{"formula": "ZrNbF6", "sg": "Fm-3m, no. 225", "xc": "WC", "volume [Å³ per atom]": 18}
{"formula": "Ga4Sb3P", "sg": "P-43m", "xc": "rev-vdW-DF2", "volume [Å³ per atom]": 27}
{"formula": "K4OBrI", "sg": "I4mm, no. 107", "xc": "MACE-MPA-0 (machine-learned potential)", "volume [Å³ per atom]": 34}
{"formula": "MgAg2Cu", "sg": "I4/mmm", "case": "-1.2% biaxial strain in the (110) plane", "xc": "HSE12s", "volume [Å³ per atom]": 16}
{"formula": "BaSr2Pb3S6", "sg": "C2/m, no. 12", "xc": "DFT-HSE06", "volume [Å³ per atom]": 28}
{"formula": "WMo3SSe7", "sg": "P3m1, no. 156", "case": "at a pressure of 4.5 GPa", "xc": "rVV10", "volume [Å³ per atom]": 19}
{"formula": "Ti3S2Se4", "sg": "P-3m1, no. 164", "xc": "r2SCAN+rVV10", "volume [Å³ per atom]": 21}
{"formula": "zinc-blende GaN", "xc": "optB88-vdW", "volume [Å³ per atom]": 12, "experimental value": "GaN (P63mc): volume 11.52 Å³/atom (diffraction)"}
{"formula": "Rh2As", "sg": "Fm-3m", "xc": "MS1", "volume [Å³ per atom]": 15}
{"formula": "TaCo", "sg": "Cmcm, no. 63", "xc": "DFT-PBEsol", "volume [Å³ per atom]": 14}
{"formula": "HfTiAl2", "sg": "P4/mmm, no. 123", "xc": "optB88-vdW", "volume [Å³ per atom]": 18}
{"formula": "SrCaHgF6", "sg": "Imm2, no. 44", "xc": "DFT-PBEsol", "volume [Å³ per atom]": 14}
{"formula": "ZrAuCu4", "sg": "F-43m, no. 216", "case": "(111) plane strained biaxially by -1.6%", "xc": "DFT-r2SCAN", "volume [Å³ per atom]": 14}
{"formula": "Ag2MgSiS3Se", "sg": "Cm", "xc": "DFT-PBEsol", "volume [Å³ per atom]": 22}
{"formula": "Zn8SeTe7", "sg": "P3m1", "case": "-1% biaxial strain in the (10-10) plane", "xc": "DFT-r2SCAN", "volume [Å³ per atom]": 28}
{"formula": "Nb2W2MoC5", "sg": "P3m1, no. 156", "xc": "PET-OMat-S (machine-learned potential)", "volume [Å³ per atom]": 11}
{"formula": "NaBi2TaO6", "sg": "R3, no. 146", "case": "(10-10) plane strained biaxially by +1.5%", "xc": "AM05", "volume [Å³ per atom]": 15}
{"formula": "Ga6NPSb4", "sg": "Pmm2, no. 25", "xc": "DFT-r2SCAN", "volume [Å³ per atom]": 24}
{"formula": "K4Na2PAs", "sg": "P-6m2, no. 187", "xc": "DFT-r2SCAN", "volume [Å³ per atom]": 31}
{"formula": "Cd3Sc3As3SeS2", "sg": "Cm", "xc": "DFT-r2SCAN", "volume [Å³ per atom]": 27}
{"formula": "Li5Pd", "sg": "P-62m, no. 189", "xc": "DFT-HSE06", "volume [Å³ per atom]": 16}
{"formula": "GaAlB2N4", "sg": "Cm, no. 8", "case": "(100) plane strained biaxially by -2.4%", "xc": "DFT-PBEsol", "volume [Å³ per atom]": 8}
{"formula": "zinc-blende SiGe", "sg": "F-43m", "xc": "GFN1-xTB (tight binding)", "volume [Å³ per atom]": 23}
{"formula": "CaSO4", "sg": "Pmn21", "xc": "DFT-PBEsol", "volume [Å³ per atom]": 13, "experimental value": "CaSO4 (Cmcm): volume 12.72 Å³/atom (diffraction)"}
{"formula": "Co2Al2Si", "sg": "P-3m1, no. 164", "xc": "MS2", "volume [Å³ per atom]": 13}
{"formula": "Ga2TeSe", "sg": "P-6m2, no. 187", "case": "-2.4% strain applied along the [11-20] axis", "xc": "PET-OMAD-S+D3(BJ) (machine-learned potential)", "volume [Å³ per atom]": 25}
{"formula": "CsTlO2", "sg": "R-3m, no. 166", "case": "(0001) plane strained biaxially by -0.75%", "xc": "SevenNet-0 (machine-learned potential)", "volume [Å³ per atom]": 19}
{"formula": "IrRhHgGa", "sg": "F-43m, no. 216", "xc": "DFT-HSE06", "volume [Å³ per atom]": 15}
{"formula": "LiGaSe2", "sg": "I-42d", "xc": "DFT-PBEsol", "volume [Å³ per atom]": 23, "experimental value": "LiGaSe2 (Pna21): volume 22.98 Å³/atom (diffraction)"}
{"formula": "MoWSe6", "sg": "C2/m, no. 12", "xc": "DFT-PBEsol", "volume [Å³ per atom]": 21}
{"formula": "B2 PdAl", "sg": "Pm-3m", "xc": "EAM (force field)", "volume [Å³ per atom]": 16}
{"formula": "Al4SeS5", "sg": "P1", "xc": "AM05", "volume [Å³ per atom]": 23}